1. GaAlO3 (space group Cm, #8): HSE06@PBE calculated bandgap energy 5.06 eV; vs observed: GaAlO3 (alloy, R-3c): band gap 6.45 eV (film, XPS energy-loss onset)
2. Mn6InGaC2 (space group R-3m, #166), m/n superlattice, m = 2, n = 2: PBEsol net spin moment 0.83 μB per atom